## InS in R3m
DFT (LDA) results
V/N: 25.0 A^3/atom
observed: InS (Pnnm): volume 23.29 Å³/atom (diffraction)

## tetragonal SrRuO₃ in I4/mcm, ε_biax = -0.8% in the (001) plane
MACE-MPA-0 (machine-learned potential) results
E_strain: 0.871 meV atom⁻¹
average in-plane stress (σxx + σyy)/2 (tensile > 0): -1.402 GPa

## monoclinic Ga3 In3 N4 Sb2 in Cm, ε_biax = +3% in the (100) plane
DFT-PBEsol results
maximum distance from In to its first-shell neighbors: 2.237 Å
lattice strain perpendicular to the (100) planes: -2.356 %

## hexagonal Al1 N3 Zr4 in P6₃/mmc
PET-OMat-S (machine-learned potential) results
VRH shear modulus G: 108.2 GPa
E_VRH: 267.9 GPa
elastic stiffness c11: 313.6 GPa
elastic stiffness c12: 103.6 GPa
elastic stiffness c13: 102.2 GPa
elastic stiffness c33: 293.5 GPa

## Hg6SeTe5 in P2/m
DFT (r2SCAN) results
V/N: 29.3 A^3/atom

## Li7TaS6 in R3
HSE06@PBE results
calculated band-gap energy: 2.33 eV

## tetragonal Ni1 Ti1 in P4/mmm
DFT-PBE results
remark: without LO-TO splitting
highest-frequency Γ mode without LO–TO splitting: 209 1/cm

## tetragonal As5 Ga1 In4 in I4̄m2
r2SCAN+rVV10 results
calculated band-gap energy: 0.00 eV
observed: Ga0.2In0.8As (alloy, F-43m): band gap 0.51 eV (film, 300 K, direct, epitaxial single crystal on (100) GaAs, n = 1e17 to 1e18 cm-3, electroreflectance)

## monoclinic Ge1 O4 Si1 in C2
DFT (LDA) results
d_min(Si–first shell): 1.604 Å
maximum distance from Si to its first-shell neighbors: 1.627 Å

## cubic As3 In4 P1 in P4̄3m, +0.8% axial strain in the [111] direction
DFT (r2SCAN) results
V/N: 27.9 A^3/atom

## Nb1 S1 Se1, atomically thin sheet
GFN1-xTB (tight binding) results
DOS within ~0.2 eV of EF: 1.535 states/eV per atom
mean in-plane stiffness (2D Young's modulus): 37.85 N/m

## infinite-layer CaCoO₂ in P4/mmm
hybrid DFT (HSE06) results
calculated band-gap energy: 0.00 eV

## orthorhombic Mo1 Sb2 in Pnnm, ε_biax = +0.8% in the (001) plane
DFT-PBEsol results
remark: doubtful
c-axis length: 3.126 Å
maximum distance from Sb to its first-shell neighbors: 3.126 Å
lattice strain perpendicular to the (001) planes: -1.327 %

## monoclinic Ag1 Co2 Cu2 in C2/m, uniaxial [001] strain of +2%, laterally clamped
EAM (force field) results
E_strain: 2.450 meV atom⁻¹
axial stress under uniaxial loading (tensile positive): 3.013 GPa

## IrCoAl4 in Cmmm
MACE-MPA-0 (machine-learned potential) results
V/N: 16.0 A^3/atom

## orthorhombic Cu1 Rh1 in Pmma
DFT-PBE results
wavenumber of the lowest-lying optical phonon at the Brillouin zone centre (negative if imaginary): 101.3 1/cm